We ran SevenNet-l3i5 (machine-learned potential) on trigonal Pb5SnS4Se2 (space group P-3m1, no. 164) (+2.4% biaxial strain in the (11-20) plane) and found that its volume is 28 A^3/atom.
We ran PET-OMAD-S (machine-learned potential) on triclinic In4AlGaP4Sb2 (space group P1, no. 1) and found that its volume is 26 A^3/atom.
When Ga3AlSb4 (space group P-4m2) is calculated with optB88-vdW, the volume is 30 A^3/atom.
We ran HSE06 hybrid DFT on orthorhombic BaSnSSe (space group Pmm2, no. 25) and found that its volume is 32 A^3/atom.
We ran HSEsol on MgLaNi2P2 (space group P-3m1) and found that its volume is 15 A^3/atom.
We ran PET-OMat-S+D3(BJ) (machine-learned potential) on monoclinic Li2YLuSeS3 (space group Pm, no. 6) and found that its volume is 20 A^3/atom.
When monoclinic ZrMoS4 (space group Cm, no. 8) is calculated with optB86b-vdW, the volume is 19 A^3/atom.
When chalcopyrite cadmium germanium arsenide (space group I-42d, no. 122) (at 2 GPa) is calculated with HSE06 hybrid DFT, the volume is 25 A^3/atom.
When B4P2AsSb (space group R3m) (at 12 GPa) is calculated with r2SCAN meta-GGA, the volume is 13 A^3/atom.
We ran HSE06 hybrid DFT on tetragonal Pt4Cu (space group I4/m, no. 87) and found that its volume is 15 A^3/atom.
When HfNb2Mo5 (space group I4/mmm) is calculated with r2SCAN+SOC, the volume is 17 A^3/atom.
We ran rVV10 on monoclinic tritin tetroxide (Sn3O4) (space group P2_1/c, no. 14) and found that its volume is 17 A^3/atom.
When TaWMo2C4 (space group Pmm2) is calculated with r2SCAN-L, the volume is 11 A^3/atom.
When monoclinic Ag2H6As2IBr (space group Pm, no. 6) is calculated with r2SCAN+D4, the volume is 18 A^3/atom.
We ran r2SCAN-L on trigonal LaY2NC2 (space group P-3m1, no. 164) (+1% biaxial strain in the (0001) plane) and found that its volume is 17 A^3/atom.
We ran DFT (PBEsol) on tetragonal Ca3MgCu2 (space group P4/mmm, no. 123) (+1% biaxial strain in the (100) plane) and found that its volume is 24 A^3/atom.
We ran r2SCAN meta-GGA on tetragonal Y2HfP3 (space group I4/mmm, no. 139) and found that its volume is 21 A^3/atom.
When monoclinic ZnSbS3 (space group C2/m, no. 12) is calculated with rVV10, the volume is 24 A^3/atom.
Experimentally, unstrained PdO (P42/mmc) has a volume of 12.23 Å³/atom (diffraction). We ran HSE06 hybrid DFT on palladinite (palladium monoxide) (+1% uniaxial strain along [001]) and found that its volume is 12 A^3/atom.
We ran r2SCAN meta-GGA on LaYCu2S4 (space group P-3m1) and found that its volume is 28 A^3/atom.
When rhombohedral SrCaTe2 (space group R3m, no. 160) is calculated with r2SCAN meta-GGA, the volume is 35 A^3/atom.
We ran HSE03 on cubic PtCoZnGa (space group F-43m, no. 216) (remark: not the ground state) and found that its volume is 14 A^3/atom.
When orthorhombic Sn7C3 (space group Imm2, no. 44) is calculated with r2SCAN meta-GGA, the volume is 23 A^3/atom.
When orthorhombic Cu2GeSSe2 (space group Cmc2_1, no. 36) (+1.2% biaxial strain in the (010) plane) is calculated with HSE06 hybrid DFT, the volume is 21 A^3/atom.
We ran PET-OMAD-S (machine-learned potential) on trigonal ZrTi4NbN6 (space group P3m1, no. 156) and found that its volume is 10 A^3/atom.
We ran r2SCAN meta-GGA on tetragonal In3Al2P5 (space group I-4m2, no. 119) (-1% biaxial strain in the (001) plane) and found that its volume is 23 A^3/atom.
We ran HSE06 hybrid DFT on tetragonal Sc2Ag3 (space group I4/mmm, no. 139) (at 7.5 GPa) and found that its volume is 18 A^3/atom.
We ran r2SCAN meta-GGA on cubic ScZrRuRh (space group F-43m, no. 216) and found that its volume is 17 A^3/atom.
When NiCN2 (P63/mmc) at ambient pressure is measured, the volume is 9.98 Å³/atom (293 K, diffraction). When NiCN2 (space group P-6m2) (at 8 GPa) is calculated with PET-OMat-S (machine-learned potential), the volume is 9 A^3/atom.
We ran HSE06 hybrid DFT on La2InCuSi2 (space group P-6m2) and found that its volume is 24 A^3/atom.
We ran PET-MAD-S 1.6 (machine-learned potential) on rhombohedral ScAlPAs (space group R3m, no. 160) (-0.5% biaxial strain in the (11-20) plane) and found that its volume is 24 A^3/atom.
When hexagonal CaYPt4Zn2 (space group P-6m2, no. 187) is calculated with optB88-vdW, the volume is 19 A^3/atom.